DFT results

Compound & Space group & Theory & Result & measured \\
\hline
tetragonal Hf$_{3}$Pd$_{4}$Al & #123 & r²SCAN & Hf 5d partial density of states at the Fermi level per eV per Hf atom 0.90; Pd 4d partial density of states at the Fermi level per eV per Pd atom 0.27; Al 3p partial density of states at the Fermi level per eV per Al atom 0.41 & - \\
rhombohedral CoSc$_{7}$I$_{12}$ & #148 & HSE06 & calculated band gap 0.74 eV & - \\
MnTi5Se10 & P-1 & r²SCAN & Mn 3d partial density of states at the Fermi level per eV per Mn atom 0.15; Ti 3d partial density of states at the Fermi level per eV per Ti atom 0.92; Se 4p partial density of states at the Fermi level per eV per Se atom 0.075 & - \\
monoclinic FeSbO$_{2}$At & #11 & r2SCAN+rVV10 & magnetic ordering temperature in the mean-field approximation 334 K; asymptotic Curie temperature 325 K; spin-wave bandwidth 71 meV; highest magnon speed 2.0 km/s & - \\
hexagonal BaPd$_{2}$In & #194 & r²SCAN & real relative permittivity (n² − k²) at 633 nm -3.2; Im(ε) at 633 nm 7.6 & - \\
trigonal La$_{4}$P$_{2}$Br$_{3}$ & #164 & r2SCAN+rVV10 & nearest-neighbour La–P distance 2.90 angstrom; nearest-neighbour La–Br distance 3.09 angstrom & - \\
Fr2RbCeCl6 & Fm-3m & r2SCAN+U & calculated minimum direct band gap 2.17 eV; calculated band gap with SOC 2.10 eV & - \\
rhombohedral Ca$_{3}$FeRhO$_{6}$ & #167 & r2SCAN+U & average atomic basin volume of calcium from Bader analysis 11.4 Å3; average atomic basin volume of iron from Bader analysis 8.8 Å3; average atomic basin volume of rhodium from Bader analysis 10.9 Å3; average atomic basin volume of oxygen from Bader analysis 12.7 Å3 & - \\
orthorhombic VCr$_{2}$Ir$_{3}$ & #65 & r²SCAN & average atomic basin volume of vanadium from Bader analysis 8.9 Å3; average atomic basin volume of chromium from Bader analysis 9.4 Å3; average atomic basin volume of iridium from Bader analysis 17.9 Å3 & - \\
monoclinic CaB$_{2}$S$_{4}$ & #14 & HSE06 & calculated minimum direct band gap 3.88 eV; calculated band gap with SOC 3.88 eV & - \\
triclinic MnPF & #2 & r²SCAN & electron effective mass m$_{n}$* (density of states) 1.3 m₀; N$_{C}$ (300 K) 3.9e+19 per cm³; energy difference from the first conduction band to the next with the same spin 1.78 eV; hole eff. mass 0.75 m₀; valence band DOS mass 2.9 m₀; N$_{v}$ at 300 K 1.3e+20 per cm³ & - \\
cubic ScZrCoCu & #216 & r²SCAN & average atomic basin volume of scandium from Bader analysis 10.9 Å3; average atomic basin volume of zirconium from Bader analysis 15.4 Å3; average atomic basin volume of cobalt from Bader analysis 20.6 Å3; average atomic basin volume of copper from Bader analysis 19.3 Å3 & - \\
WIr & P4/mmm & r²SCAN & volume per atom 14.9 Å^3/atom & WIr (Pmma): volume = 14.78 Å³/atom (diffraction) \\
tetragonal BaMn$_{2}$AsP & #107 & r²SCAN & ΔE$_{hull}$ 3 meV/atom; cohesion energy 3.97 eV per atom; density 5.25 g/cm3 & - \\
tetragonal Hf$_{3}$VRh$_{2}$ & #123 & r²SCAN & largest on-site spin moment (sphere-integrated) 1.92 Bohr magnetons & - \\
β-BaHf(PO$_{4}$)$_{2}$ & - & r²SCAN & ratio of bulk modulus to shear modulus 1.63; v$_{l}$ 5.34 km/s; transverse sound velocity 3.11 km/s; average sound velocity 3.45 km/s; Debye temperature θ$_{D}$ 416 K; theoretical minimum κ$_{L}$ 1.1 W/mK & - \\